Computed values

| Formula | Symmetry | System | Functional | Remark | Result | experiment |
|---|---|---|---|---|---|---|
| HfZr3O8 | I-42m, No. 121 | V_Zr^0 (site 1 of 2), 24-atom supercell, referenced to the pure elements | PBEsol | doubtful: it includes the strain energy of another functional's geometry | formation enthalpy 17.20 eV | - |
| Cd2HgSTe2 | Imm2, No. 44 | (010) surface plane, 8.9 Å thick layer | LDA | - | electron affinity χ 4.57 eV | - |
| TiCd | P4/nmm, No. 129 | (100) surface plane, 10.0 Å thick layer | r2SCAN | - | D(E) averaged from about 0.2 eV below to about 0.2 eV above E_F 0.895 states/eV per atom | - |
| SnGe9 | Cm, No. 8 | V_Ge^0 (site 2 of 9), supercell size: 30 atoms, chemical potential limit: Sn-rich | PET-OMat-S (machine-learned potential) | - | formation enthalpy 1.44 eV | - |
| SiGe5 | I-4m2, No. 119 | (100) surface plane, hydrogen-terminated film, 6.0 Å thick | r2SCAN | - | electron affinity χ 3.04 eV | - |
| TiMo | Cmmm, No. 65 | (100) surface plane, 11.1 Å thick layer | PBE+D2 | doubtful | DOS(E_F) 1.321 states/eV per atom | - |
| TiNiSi2 | Pmn2_1, No. 31 | (100) surface plane, 9.5 Å thick layer | LDA | - | D(E) averaged from about 0.2 eV below to about 0.2 eV above E_F 0.486 states/eV per atom | - |
| In2GaAlN4 | P3m1, No. 156 | (11-20) surface plane, 6.7 Å thick layer | CHGNet 0.3.0 (machine-learned potential) | - | E_surf 0.75 J/m² | - |
| Al2AsSb | P3m1, No. 156 | (11-20) surface plane, 12.5 Å thick layer | r2SCAN | - | VBM depth below vacuum 5.13 eV | - |
| platinum dibismuthide | I4/mmm, No. 139 | - | PBEsol | - | average volume per atom 24.3 A^3/atom | PtBi2 (Pa-3): volume = 25.08 Å³/atom (diffraction) |
| YSc2In2N5 | C2/m | - | PBE | - | calculated direct gap E_g,dir 1.508 eV | - |
| GeSi3O8 | Immm | (010) surface, 9.0 Å film | PBE+D3(BJ) | - | VBM depth below vacuum 7.71 eV | - |
| antimony(III) phosphate | P2_1/m, No. 11 | two-dimensional structure, 2-layer stack | PBE+D3(BJ) | - | electron affinity χ 2.41 eV | - |
| Bi2Sb4Te9 | P-1 | Se substituting for Te (site 3 of 5), 1 in 18 | LDA | doubtful: it includes the strain energy of another functional's geometry | substitution energy E_sub -0.18 eV | - |
| InGaAlSb3 | P3m1, No. 156 | V_In^0, 24-atom simulation cell | PBEsol | - | calculated highest occupied to lowest unoccupied eigenvalue gap 0.000 eV | - |
| Lu6TaNbO14 | C2/m, No. 12 | - | PBE | - | avg. distance from Nb to its 6 NNs 1.969 Å; avg. distance from Ta to its 6 NNs 1.974 Å | - |
| NbP | I41md | (110) surface, 5.9 Å film | PW91 | doubtful: it includes the strain energy of another functional's geometry | E_surf 2.14 J/m² | - |
| TiSn3S4Te4 | C2/m, No. 12 | - | TPSS | - | D(E) averaged from about 0.4 eV below to about 0.4 eV above E_F 0.393 states/eV per atom | - |
| Mg2Zn2S3Se | P3m1, No. 156 | V_S^0 (next to 1 Mg and 3 Zn), 32-atom supercell, referenced to the pure elements | PBEsol | - | formation enthalpy 3.86 eV | - |
| indium monobismuthide | P4/nmm, No. 129 | (100) surface plane, 14.9 Å thick layer | PBEsol | - | D(E) averaged from about 0.2 eV below to about 0.2 eV above E_F 0.440 states/eV per atom | - |
| Be3ZnSTe3 | R3m, No. 160 | - | PBE | - | C33 120.8 GPa; C44 33.79 GPa | - |
| Si3C | Pmn2_1, No. 31 | (100) surface plane, 5.0 Å thick layer | PET-OMat-S (machine-learned potential) | - | E_surf 1.36 J/m² | - |
| NbReSi | P-62m, No. 189 | - | PBEsol | - | D(E) averaged from about 0.2 eV below to about 0.2 eV above E_F 0.701 states/eV per atom | - |
| Ti2Pt2GeSi | R3m, No. 160 | V_Ge^0, 24-atom supercell, referenced to the pure elements | r2SCAN | - | formation enthalpy 3.92 eV | - |